Computed values

Calculations on the (10-10) surface of wurtzite GaAs (space group P63mc) (7.0 Å film) with HSE06@PBE yield a calculated smallest direct gap of 1.685 eV. Experimentally, bulk GaAs (sphalerite, F-43m) has a band gap of 1.43 eV (at Γ).

Calculations on a sheet of WMoSe4 (space group C2/m) (2 layers) with HSE06@PBE yield a calculated smallest direct gap of 1.795 eV. Experimentally, bulk WMoSe4 (alloy, P63/mmc) has a smallest direct gap of 1.6 eV (80 K, reflectance).